| Formula | Symmetry | Case | Functional | Remark | Result | measured |
|---|---|---|---|---|---|---|
| KNbO6Sc2 | C2/m | - | r²SCAN | - | mean atomic volume 12.6 Å³ per atom | - |
| AgBCu2 | R3m | on the lattice of Pd2AgB | HSE06 | doubtful: the k-mesh, or the interpolation on it, may be too coarse | DOS within ~0.2 eV of E_F 0.239 states/eV per atom; average Fermi velocity 8.551 10⁵ m/s | - |
| CuSe2Y | R-3m | - | DD-RSH-CAM | - | calculated minimum direct energy gap 4.092 eV | - |
| AgGaPPd4 | P4/mmm | - | r2SCAN-L | - | DOS within ~0.2 eV of E_F 0.429 states/eV per atom | - |
| rhombohedral potassium niobium oxide | - | +1.6% biaxial strain in the (11-20) plane | PBEsol | - | lowest zone-center optical phonon frequency (negative if imaginary) 162.9 cm⁻¹; average lattice thermal conductivity at room temperature 7.351 W/m·K; phonon thermal conductivity κ_ph in the plane normal to c at room temperature 7.669 W/m·K; lattice thermal conductivity κ_L along c at room temperature 6.713 W/m·K; orientation-averaged phonon thermal conductivity at room temperature for isotopically pure material 7.388 W/m·K | unstrained KNbO3 (orthorhombic, Amm2): thermal conductivity = 4 W/(m K) |
| Br2FNbO | C2 | - | HSE06+D3(BJ) | - | calculated minimum direct energy gap 3.420 eV; harmonic mean of the directional hole effective masses 1.469 mₑ; Voigt–Reuss–Hill shear modulus 10.18 GPa; polycrystalline Young's modulus (Hill) 25.50 GPa; polycrystalline Poisson's ratio ν (Hill average) 0.252 | - |
| I6InSeTl | I-4 | - | PBEsol | doubtful | average electronic part of the relative permittivity 11.02; mean long-wavelength refractive index 3.320 | - |
| platinum diantimonide | Fm-3m | - | r²SCAN | - | formation energy per atom -0.23 eV/atom | PtSb2 (Pa-3): formation enthalpy = -159.6 kJ/mol, or -0.5514 eV/atom (powder, high-temperature direct synthesis calorimetry) |
| InAl2PN2 | P3m1 | - | r²SCAN | - | formation energy per atom -0.67 eV/atom | - |
| TiSi4C5 | I-4 | - | PET-OMAD-S+D3(BJ) (machine-learned potential) | - | bulk modulus B 205 GPa | - |
| Al2As3Ga | C222 | - | MS2 | doubtful: it includes the strain energy of another functional's geometry | formation energy per atom -0.51 eV/atom | - |
| Mo2RuIr5Al4 | I4/mmm | +1.6% uniaxial strain along [100] | optB88-vdW | - | calculated VBM–CBM gap 0.00 eV | - |
| Cl4InK2Rb | P2/m | +0.75% biaxial strain in the (001) plane | LDA | - | E_strained − E_unstrained 0.247 meV atom⁻¹; mean in-plane stress σ_∥ (positive = tensile) 0.176 GPa | - |
| ordered Cs0.5K1.5AuBi | Pm | - | MGGAC | - | conduction-band effective mass 0.34 mₑ | - |
| ordered Hf0.5Zr0.5TaSe4 | C2/m | - | r2SCAN+D3(BJ) | - | avg. distance from Hf to its 6 NNs 2.641 Å; avg. distance from Zr to its 6 NNs 2.659 Å | - |
| ordered Ag2AuTa0.5Nb0.5S4 | P-4m2 | -2% biaxial strain in the (001) plane | PBEsol | without LO-TO splitting | ω_max(Γ) 386 cm⁻¹ | - |
| calcium pyroniobate | C2/m | - | SevenNet-0 (machine-learned potential) | - | formation energy per atom -2.90 eV/atom | Ca2Nb2O7 (P21): formation enthalpy = -3346 kJ/mol (298.15 K) |
| AgGaPd2 | P4/mmm | - | SCAN+rVV10 | - | DOS within ~0.2 eV of E_F 0.276 states/eV per atom; average Fermi velocity 9.113 10⁵ m/s | - |
| AlAsC2Ta4 | P-6m2 | - | PBEsol | - | intrinsic resistivity at 300 K 18.7 uOhm cm | - |
| Ba2LaRuO6 | R-3 | - | HSE06 | not the ground state; doubtful: differences from other cells or methods may come from unequal k-meshes, smearings or other settings | maximum site-projected spin moment 1.689 μ_B | Ba2LaRuO6 (P-1): ordered moment = 1.96 μB (powder, for Ru, neutron diffraction) |
| N2OSr3Zn | P4/mmm | - | r²SCAN | - | mean atomic volume 18.5 Å³ per atom | - |
| NaScTe2 | R3m | - | B1WC | - | calculated VBM–CBM gap 1.69 eV | NaScTe2 (R-3m): band gap = 1.2 eV (powder, optical absorption) |
| KNbO2 | R3m | - | PBEsol | - | harmonic mean of the directional hole effective masses 0.534 mₑ; Voigt–Reuss–Hill shear modulus 90.50 GPa; polycrystalline Young's modulus (Hill) 226.0 GPa; stiffness matrix element C11 324.7 GPa; stiffness matrix element C12 99.75 GPa | - |
| Cu2NiSn2 | P-6m2 | - | HSE06 | - | stiffness matrix element C33 225.8 GPa; stiffness matrix element C44 46.96 GPa; polycrystalline Poisson's ratio ν (Hill average) 0.293; polycrystalline longitudinal elastic wave velocity v_l 4.570 km/s; aggregate shear-wave velocity V_S 2.473 km/s; elastic Debye temperature θ_D 323.6 K | - |